Mg5 O12 Te3 (R3)
functional: r²SCAN+rVV10
G: 40 GPa
E: 98 GPa

K1 O2 Pb1 Tl1 (C2/m)
functional: r²SCAN+rVV10
G: 17.2 GPa
E: 44.1 GPa

C40 TaSi2 (P6222)
functional: PBE
G: 143 GPa
E: 340 GPa
expt.: shear modulus = 151 GPa (295 K, resonant ultrasound spectroscopy), Young's modulus = 359 GPa (295 K, resonant ultrasound spectroscopy)

H1 Mn2 O4 (C2/m)
functional: r²SCAN+U
G: 92 GPa
E: 226 GPa

Be2 Cu7 Si7 Y4 (P1)
functional: PBE
G: 72 GPa
E: 178 GPa

Co2 Eu1 La1 O6 (Pmn21)
functional: r2SCAN
G: 93 GPa
E: 239 GPa

H4 Li5 N3 (P1)
functional: PBE
G: 28 GPa
E: 67 GPa

Fe1 K1 N2 (C2/c)
functional: r2SCAN
G: 15 GPa
E: 38 GPa